Computed values

According to HSEsol, Y2HfSiO7 in Cm, monoclinic has a calculated smallest direct gap of 6.256 eV. At the r²SCAN level, BaCaTi2O6 in P4mm, tetragonal shows a calculated smallest direct gap of 2.495 eV. When RbBe2BO3F2 (R32) at ambient pressure is measured, the optical gap is 7.75 eV (UV absorption edge). According to HSE06@PBE, RbBe2BO3F2 in R32, rhombohedral (5 GPa) has a calculated smallest direct gap of 8.901 eV. According to HSE06@PBE, a freestanding sheet of Mg2H2O3 (biaxially strained in plane by +0.75%) has a calculated smallest direct gap of 4.246 eV. At the HSE06@PBE level, SiGe in Pm (+2% biaxial strain in the (001) plane, other dimensions held) shows a calculated smallest direct gap of 0.676 eV. According to HSE06, HfTiO4 in R-3m, rhombohedral has a calculated smallest direct gap of 3.336 eV. At the PBE0 level, BaCd2CSe in P3m1, trigonal (+2% equibiaxial strain in (0001)) shows a calculated smallest direct gap of 1.169 eV. According to PBE0, cubic GeTe in Fm-3m, cubic has a calculated smallest direct gap of 1.143 eV. At the PBEsol level, GaScN2 in P3m1, trigonal (cell parameters taken from GaAlN2) shows a calculated smallest direct gap of 3.114 eV. According to LDA, Ge2Bi2Te5 in Cm, monoclinic (remark: doubtful: the gap is so narrow that the bands may be crossed or inverted) has a calculated smallest direct gap of 0.270 eV. At the HSE06@PBE level, MgZnSn2O6 in R3, rhombohedral (under biaxial strain of +3.6% in the (0001) plane, other dimensions fixed) shows a calculated smallest direct gap of 3.286 eV. As measured, BaSrTi2O6 (alloy, Pm-3m) has a smallest direct gap of 3.96 eV (film, optical transmittance). According to PBE, BaSrTi2O6 in Fm-3m, cubic (2.5 GPa) has a calculated smallest direct gap of 1.824 eV. At the AM05 level, CoAlO3 in R-3, rhombohedral shows a calculated smallest direct gap of 1.021 eV. In experiments on LiCaAlF6 (P-31c), the optical gap is 10.7 eV (optical absorption edge). At the GW (G0W0 from PBEsol) level, LiCaAlF6 in P312, trigonal shows a calculated smallest direct gap of 12.12 eV. At the HSE06@PBE level, Ag2PdBr4 in P4/mmm, tetragonal (cell parameters taken from K2PdBr4) shows a calculated smallest direct gap of 2.224 eV. At the r²SCAN level, BaSrHfTiO6 in F-43m, cubic shows a calculated smallest direct gap of 2.904 eV. According to WC, Sr3O2S in P-3m1, trigonal has a calculated smallest direct gap of 2.631 eV. According to PBEsol, LiCuS in P63/mmc (+2% biaxial strain in the (0001) plane) has a calculated smallest direct gap of 0.593 eV. When unstrained TiO2 (rutile, P42/mnm) is measured, the smallest direct gap is 3.2 eV. According to HSEsol, rutile TiO2 in P42/mnm (-1% biaxial strain in the (001) plane) has a calculated smallest direct gap of 3.280 eV. According to PBE0@PBE, Ge7Si9 in Pm, monoclinic has a calculated smallest direct gap of 1.764 eV. At the PBEsol level, ScInAl2O6 in R3, rhombohedral (-1% equibiaxial strain in (11-20)) shows a calculated smallest direct gap of 3.489 eV. Experimentally, Ga0.5In0.5P (alloy, F-43m) has a band gap of 1.9 eV (298 K, direct, random alloy (disordered Ga/In)). According to PBEsol, CuAu-ordered InGaP2 in P-4m2 has a calculated smallest direct gap of 0.835 eV. According to PBEsol0, Hg4CdSeTe4 in R3m, rhombohedral has a calculated smallest direct gap of 0.477 eV. Measurements on Ta2O5 (Amm2) find a band gap of 4.0 eV (powder, diffuse reflectance). At the HSE06@PBE level, Ta2O5 in Pbam, orthorhombic shows a calculated smallest direct gap of 4.870 eV.